Simulation summary

| formula | space group | case | method | remark | result | lab value |
|---|---|---|---|---|---|---|
| V2TiO5 | Cmcm | on the lattice of Al2TiO5 | HSE06 hybrid DFT | - | maximum local spin moment 1.532 μB | - |
| AlCoMn2 | F-43m | ε_biax = +3% in the (110) plane | WC | - | maximum local spin moment 3.170 μB | - |
| CuF6Pt | R-3 | -2% axial strain in the [0001] direction | HSE06 hybrid DFT | - | maximum local spin moment 0.872 μB | - |
| nickel tungstate | P2/c | ε_biax = +2% in the (001) plane | r2SCAN+rVV10 | not the ground state | maximum local spin moment 1.683 μB; energy relative to the unstrained structure 7.641 meV/atom; avg. in-plane stress (+ = tension) 5.663 GPa | NiWO4 (P2/c): ordered moment = 2.25 μB (for Ni, by neutron diffraction, on a single crystal) |
| Cl6CrCsNa | P312 | cell parameters taken from CsNaMoCl6 | r2SCAN meta-GGA | - | maximum local spin moment 2.275 μB | - |
| F6FeTi | P-1 | cell parameters taken from MnTiF6 | r2SCAN meta-GGA | - | maximum local spin moment 3.830 μB | - |
| NiO2Rb2 | I4/mmm | - | r2SCAN+rVV10 | - | maximum local spin moment 1.317 μB | - |
| CoLa2NiO6 | R-3 | +1.2% [11-20]/[1-100] shear strain | r2SCAN meta-GGA | - | maximum local spin moment 1.470 μB; energy relative to the unstrained structure 0.361 meV/atom; tangential stress 0.852 GPa | - |